DFT results

Task: estimate the PBE+D3(BJ) result for monoclinic ZrPtS₄ (P2/m).
Answer: a-axis lattice constant 5.608 Å, lattice parameter b 3.608 Å, unit-cell edge length c 5.830 Å, calculated density 5.843 g/cm³, mean nearest-neighbour (NN) spacing 2.451 Å and conventional unit-cell parameter β 92.89 degrees

Task: estimate the GGA-PBE result for tetragonal Cu₂GaAlSe₄ (I4̄) (+3% uniaxial strain along [100], other dimensions held).
Answer: electron effective mass 0.07 m_0

Q: What does GGA-PBE give for orthorhombic SrNi₂P₄ (Fddd)?
A: The net magnetization is 0.0 Bohr magnetons per atom.

Q: What does GGA-PBE give for tetragonal La₂Pd₂Cd (P4/mbm) (remark: doubtful)?
A: The density of states within about 0.2 eV of the Fermi energy is 0.694 states/eV per atom.

Q: What does GFN1-xTB (tight binding) give for hexagonal WMo₃Se₈ (P6̄m2) (+0.5% biaxial strain in the (0001) plane) (remark: doubtful: it relaxed to a cell whose proportions differ from the given one's by over 8%)?
A: The atomic volume is 20 Å³ per atom.

Q: What does GGA-PBEsol give for monoclinic Al₃Ta₃N₈ (Pm) (remark: doubtful)?
A: The electron effective mass is 2.71 m_0.

Task: estimate the GGA-PBE result for YTi2S4I (P4/mmm).
Answer: theoretical electronic band gap 0.0 eV

Q: What does LDA give for orthorhombic InNiAu₂Sn₂ (Immm)?
A: The density of states within about 0.2 eV of the Fermi energy is 0.450 states/eV per atom.

Task: estimate the PET-OMat-S (machine-learned potential) result for β-mercury (remark: doubtful: it relaxed to a cell whose proportions differ from the given one's by over 8%).
Answer: isotropic shear modulus μ (Hill approximation) 1.20 GPa, Young's modulus (Voigt–Reuss–Hill average) 3.30 GPa, single-crystal elastic constant C11 5.00 GPa, single-crystal elastic constant C12 4.08 GPa, single-crystal elastic constant C13 4.06 GPa and single-crystal elastic constant C33 5.10 GPa
Experiment gives Hg (solid, R-3m) a Young's modulus of 27.4 GPa (83 K).

Q: What does PBE0@PBE give for AlInGa4As6 (Cm) (+1.2% biaxial strain in the (001) plane)?
A: The theoretical electronic band gap is 1.7 eV.

Task: estimate the PBE0 result for zinc-blende mercuric oxide (remark: doubtful: the k-mesh, or the interpolation on it, may be too coarse).
Answer: theoretical Eg^dir 0.626 eV

Q: What does MACE-MPA-0 (machine-learned potential) give for cubic Ti₆GaPb (Pm3̄)?
A: The K0 is 105 GPa.

Q: What does SevenNet-0 (machine-learned potential) give for YAlO3 (Imma)?
A: The K0 is 182 GPa.
In the lab, YAlO3 (Pnma) shows a bulk modulus of 192 GPa.

Task: estimate the GGA-PBE result for BCT-zinc oxide (+1% biaxial strain in the (001) plane, other dimensions held).
Answer: lowest optical-branch frequency at the BZ center (negative for an imaginary mode) 63.86 cm⁻¹

Q: What does GGA-PBE give for La2MnVO6 (P4/mmm)?
A: The atomic volume is 12 Å³ per atom.

Task: estimate the GGA-PBEsol result for a two-dimensional structure of MoReS₃Se (-0.75% uniaxial strain along a shortest lattice vector).
Answer: a-axis lattice constant 3.086 Å, lattice parameter b 5.541 Å, mean nearest-neighbour (NN) spacing 2.398 Å, thickness t measured between outermost atomic centres 3.317 Å, min. Se–1NN distance 2.529 Å and maximum distance from Se to its first-shell neighbors 2.571 Å

Task: estimate the WC result for tetragonal Ba₂ScGaO₄F₂ (I4/mmm) (+1% biaxial strain in the (110) plane) (remark: doubtful).
Answer: orientationally averaged effective hole mass (harmonic average) 1.099 m_0

Q: What does HSE give for a two-dimensional structure of InSe (indium monoselenide) (+1.2% biaxial strain in its plane)?
A: The theoretical Eg^dir is 2.057 eV.

Q: What does GGA-PBEsol give for tetragonal PbHgTe₂ (P4̄m2)?
A: The atomic volume is 40 Å³ per atom.

Task: estimate the MACE-MPA-0 (machine-learned potential) result for monoclinic RuNiSi₂ (P2₁).
Answer: K0 199 GPa

Task: estimate the HSE03 result for tetragonal Pb₂ZrTiO₆ (PZT 50/50) (P4mm) (-3% uniaxial strain along [001], other dimensions held).
Answer: theoretical electronic band gap 3.5 eV

Task: estimate the SevenNet-l3i5 (machine-learned potential) result for tetragonal CdSc₂Te₄ (I4̄).
Answer: atomic volume 38 Å³ per atom

Q: What does GGA-PBEsol give for tetragonal MgZn₃O₄ (I4̄2m) (+1.5% biaxial strain in the (001) plane)?
A: The theoretical electronic band gap is 1.1 eV.
Experiment gives MgZn3O4 (alloy, P63mc) a band gap of 3.83 eV (film, optical absorption).

Q: What does GGA-PBEsol give for BaCdMoWO8 (I-4)?
A: The ΔHf is -2.2 eV atom⁻¹.